First-principles data

LiNiGaAl in F-43m; r²SCAN; shear modulus G: 68 GPa; modulus of elasticity in tension: 171 GPa
zinc chromium rhodium oxide (ZnCrRhO₄) in P4₁22, #91; r2SCAN+U; mass density: 6.33 g/cm3; E_hull (compound itself excluded from the hull): -5 meV/atom
strontium aluminum tin telluride (SrAl₄SnTe₈) in C2, #5; PBE0; atomic volume: 32.8 Å3/atom
titanium tin oxide (TiSnO₃) in P6₃22, #182; HSE06; valence band complexity factor N_v*K* from HSE06: 1.0; smallest eigenvalue of the HSE06 hole effective mass tensor: 0.47 m_0; maximum effective mass of holes over all directions with the HSE06 hybrid functional: 0.49 m_0; HSE06 minimum direct VB1–VB2 splitting near the VBM: 0.63 eV; assured HSE06 complexity factor for holes: 1.0; assured hole DOS mass m_dh calculated with the HSE06 hybrid functional: 0.46 m_0
Ruddlesden-Popper dicalcium manganate in I4₁/acd, #142; HSE06, on the structure from r2SCAN+U; electronic dielectric constant: 4.91
Hg2PI in I-42d; PBEsol; bulk modulus B_0: 36 GPa
chalcopyrite copper iron disulfide; r²SCAN; shear modulus G: 27 GPa; modulus of elasticity in tension: 73 GPa; vs observed: shear modulus 26.94 GPa (tetragonal chalcopyrite, ceramic, 300 K, derived from ultrasonic sound velocities), Young's modulus 69.9 GPa (tetragonal chalcopyrite, ceramic, 300 K, derived from ultrasonic sound velocities)
As₂O₂S in Pc, #7; r2SCAN+rVV10; heat of formation: -0.89 eV per atom